When a 2D sheet of monoclinic MoPtS3Se (Pm) (1L nanosheet) is calculated with rVV10, the theoretical smallest direct gap is 0.351 eV. We ran PBE0@PBE on the (110) surface plane of 3C-carborundum (F-43m) (9.3 Å thick hydrogen-passivated film) and found that its theoretical band gap is 3.61 eV. Experiment gives bulk SiC (F-43m) a band gap of 2.3 eV.